| compound | space group | system | method | remark | result | lab value |
|---|---|---|---|---|---|---|
| Al2B5N4P3 | R3m | - | r2SCAN+rVV10 | - | mass density 3.139 g/cm3; mean distance to the closest neighbouring atom 1.740 Å; lattice parameter along the a axis 2.838 Å; unit-cell parameter c 58.48 Å; average P-site bond length (first coordination sphere) 1.930 Å | - |
| B2 NiTi | - | - | MACE-MPA-0 (machine-learned potential) | - | V/N 13.7 Å³/atom | NiTi (P21/m): volume 13.68 Å³/atom (diffraction) |
| FeCo3 | P4/mmm | - | RPA@PBEsol | doubtful: it includes the strain energy of another functional's geometry | formation energy from the elements -0.03 eV atom⁻¹ | - |
| MgZnSi | P6_3/mmc | - | DFT-HSE06 | - | V/N 18.1 Å³/atom | - |
| SrZnSi | Pnma | - | DFT (LDA) | doubtful: it includes the strain energy of another functional's geometry | formation energy from the elements -0.43 eV atom⁻¹ | - |
| Cs2CuAuCl2Br4 | I4/mmm | -2% uniaxial strain along [100] | DFT-PBEsol | doubtful | harmonic mean of the directional hole effective masses 0.284 m_e | - |
| TiSiC2 | P6_3mc | +3.6% shear strain between [0001] and [11-20] | DFT-HSE06 | - | calculated energy band gap 1.87 eV | - |
| Zr6O2N | P-31m | - | DFT-PBEsol | - | N(E) within ~0.2 eV of E_F 0.549 states/eV per atom; modulus of rigidity (Hill average) 87.99 GPa; polycrystalline Young's modulus (Hill) 225.3 GPa; elastic stiffness coefficient c11 321.9 GPa; elastic stiffness coefficient c12 87.20 GPa; elastic stiffness coefficient c13 99.46 GPa | - |
| Be6CdHgS8 | F-43m | - | SCAN | - | V/N 16.9 Å³/atom | - |
| Sn6SiC | P3m1 | - | LDA+SOC | - | calculated energy band gap 0.00 eV | - |
| Mn2Li3Au3 | Pmmm | - | MACE-MPA-0 (machine-learned potential) | not the ground state | bulk modulus K 65 GPa | - |
| Cr2B | I4/mcm | at 4.5 GPa | r2SCAN-L | - | N(E) within ~0.2 eV of E_F 0.817 states/eV per atom | - |